Computed values

MACE-MPA-0 (machine-learned potential) run on RbCaSbI6 (space group P312, No. 149) finished: wavenumber of the lowest-lying optical phonon at the Brillouin zone centre (negative if imaginary) = 19.79 cm-1
r²SCAN run on M-YTaO4 (remark: without LO-TO splitting) finished: highest optical phonon frequency at Γ = 820 cm-1; vs observed: highest zone-centre phonon = 825 cm⁻¹ (powder, Raman at room temperature)
r²SCAN run on Ta5Pt (space group C2/m, No. 12), (100)-plane biaxial strain: -0.75% finished: distance from tantalum to the furthest atom in its first coordination sphere = 3.347 Å, perpendicular strain ε⊥ along the (100) normal = 0.862 %
M08-HX run on VRuP (space group F-43m, No. 216) finished: calculated Eg^dir = 4.345 eV
TASK run on Cs2LiAlCl6 (space group Fm-3m, No. 225), in the Cs2LiScCl6 lattice finished: calculated band gap = 6.36 eV
HISS run on V2Al (space group Cmcm, No. 63), external pressure of 9 GPa finished: calculated band gap = 0.00 eV
GGA-PBEsol run on TaMo2 (space group P4/mmm) finished: resistivity ρ at 300 K = 4.6 uOhm cm
r²SCAN run on Ba2OsH6 (space group Fm-3m, No. 225) finished: formation energy from the elements = -0.65 eV per atom
GGA-PBEsol run on rhombohedral perovskite BiAlO3 finished: calculated band gap = 2.79 eV
r²SCAN run on PNbO4 (space group I41/a) finished: mean density of states in a window of roughly ±0.4 eV centred on EF = 0.387 states/eV per atom
r²SCAN run on Sr2PdAl2Ga (space group P-6m2, No. 187) finished: mean density of states in a window of roughly ±0.4 eV centred on EF = 0.568 states/eV per atom, Γ-point frequency of the computational cell's topmost phonon branch = 295.0 cm-1, ΔE_mix vs. P-6m2 Sr2PdGa3 and P-6m2 Sr2PdAl3 = -31.17 meV per atom
HISS run on MgAuGaSe3 (space group Cm), on the lattice of MgAgGaSe3 finished: calculated band gap = 1.06 eV
GGA-PBEsol run on Zn2STe (space group R3m, No. 160), shear strain of +3.6% between the [0001] and [1-100] directions finished: wavenumber of the lowest-lying optical phonon at the Brillouin zone centre (negative if imaginary) = 34.07 cm-1
r²SCAN run on Zn2ScPd3 (space group P4/mmm, No. 123) finished: formation energy from the elements = -0.71 eV per atom
HSE run on Mn2Co3Al (space group Cmmm, No. 65), (100)-plane biaxial strain: +1.5% finished: calculated band gap = 0.00 eV
r²SCAN run on half-Heusler CuMgBi, external pressure of 3 GPa finished: V/N = 20.6 Å³ per atom
MACE-MPA-0 (machine-learned potential) run on Zr5W (space group C2/m, No. 12) (remark: without LO-TO splitting) finished: highest optical phonon frequency at Γ = 145 cm-1
GGA-PBEsol run on Mg2ZrAu4Ge (space group P4/mmm, No. 123) finished: resistivity ρ at 300 K = 35.0 uOhm cm
GGA-PBEsol run on In3AlN4 (space group Amm2, No. 38) finished: wavenumber of the lowest-lying optical phonon at the Brillouin zone centre (negative if imaginary) = 82.51 cm-1, lattice thermal conductivity at 300 K, averaged over x, y and z = 62.62 W m-1 K-1, average κL at 300 K (isotopically pure) = 63.14 W m-1 K-1
rVV10 run on Ca3In3S3I2Cl (space group Cm, No. 8) (remark: doubtful) finished: electron band mass = 1.19 m0
GGA-PBEsol run on TiVO4 (space group Pnc2) finished: mean density of states in a window of roughly ±0.4 eV centred on EF = 0.418 states/eV per atom, spin polarization near EF = 91.48 %, Voigt–Reuss–Hill shear modulus = 90.23 GPa, polycrystalline Young's modulus (Hill) = 239.6 GPa, Γ-point frequency of the computational cell's topmost phonon branch = 713.9 cm-1, maximum site-projected spin moment = 0.784 μB
HISS run on CsYIn2Br6 (space group R3) finished: electron band mass = 1.06 m0
r²SCAN run on ScCu2GaO4 (space group P-3m1), +0.75% biaxial strain in the (0001) plane finished: strain energy = 0.914 meV per atom, mean in-plane normal stress in the tension-positive convention = 1.968 GPa
MACE-MPA-0 (machine-learned potential) run on KNa2PO3S (space group Cm, No. 8) (remark: without LO-TO splitting) finished: highest optical phonon frequency at Γ = 996 cm-1
r²SCAN run on CaCo2Si2 (space group I4/mmm, No. 139), (001)-plane biaxial strain: +1.2% finished: V/N = 15.0 Å³ per atom
SG4 run on TaWTi (space group Amm2, No. 38), in the TaWMo lattice finished: mean density of states in a window of roughly ±0.2 eV centred on EF = 1.141 states/eV per atom
r2SCAN+SOC run on Mg4PtZnGe2 (space group P-6m2, No. 187) finished: formation energy from the elements = -0.24 eV per atom
HSE run on LiAg4Br5 (space group I4/m) finished: calculated Eg^dir = 3.267 eV
EV93 run on Sc6InN7 (space group R-3, No. 148) finished: orientationally averaged effective hole mass (harmonic average) = 0.459 m0
PET-OMAD-S (machine-learned potential) run on AgAuI2 (space group P6_3/mmc, No. 194) (remark: without LO-TO splitting) finished: highest optical phonon frequency at Γ = 217 cm-1
r²SCAN run on Au3Cu2In (space group P-6m2, No. 187) finished: V/N = 16.5 Å³ per atom
HSE run on Li2AuCu3 (space group P4/mmm, No. 123) finished: mean density of states in a window of roughly ±0.2 eV centred on EF = 0.205 states/eV per atom